* monoclinic MnCrO<sub>2</sub> in #15: DFT-r2SCAN net magnetization 0.2 μB per atom
* rhombohedral Rb<sub>2</sub>Ac<sub>2</sub>SeS<sub>3</sub> in #160: r2SCAN+rVV10 volume per atom 33 Å³/atom
* tetragonal Cs<sub>2</sub>NaTaTe<sub>4</sub> in #121: r2SCAN+rVV10 formation energy -0.9 eV/atom
* orthorhombic RbAuO in #62: r2SCAN+rVV10 volume per atom 26 Å³/atom
* defect chalcopyrite HgIn2Te4 in I-4: r2SCAN+rVV10 shear modulus G 15 GPa, E-modulus 38 GPa
* monoclinic V<sub>6</sub>O<sub>13</sub> in #12: DFT-r2SCAN volume per atom 11 Å³/atom [expt.: volume = 11.49 Å³/atom (diffraction)]
* LiMgPdSn-type MnFeCoSi: DFT-r2SCAN shear modulus G 133 GPa, E-modulus 335 GPa
* Li4NBr in R-3m: r2SCAN+rVV10 formation energy -0.9 eV/atom